Computed values

compound & symmetry & system & theory & V/N [A^3/atom] & experiment \\
\hline
ordered Cd$_{0.8}$Zn$_{0.2}$Se$_{0.2}$Te$_{0.8}$ & I$\bar{4}$m2 & (001) in-plane biaxial strain of -2.25% & PBEsol+D3(BJ) & 30.1 & - \\
Ti2V3C4 & C2/m & - & SOGGA & 10.0 & - \\
KB3S5 & P1 & +1.2% uniaxial strain along [010] & r²SCAN & 21.0 & - \\
HfV$_3$N$_4$ & I4/mmm & - & BEEF-vdW & 9.6 & - \\
RbKAuAs & Ama2 & pressurized to 6 GPa & PBEsol & 25.3 & - \\
ZrSnPt$_3$Se$_{10}$ & P3m1 & pressurized to 6 GPa & HSE06+D3(BJ) & 19.4 & - \\
orthorhombic SiS2 & Ibam & -1.5% uniaxial strain along [100] & HSE06+D3 & 25.9 & unstrained SiS2 (Ibam): volume 24.65 Å³/atom (diffraction) \\
tetragonal rutile SnO$_2$ & - & (100) in-plane biaxial strain of -3.6% & r2SCAN+SOC & 11.7 & unstrained SnO2 (P42/mnm): volume 11.92 Å³/atom (diffraction) \\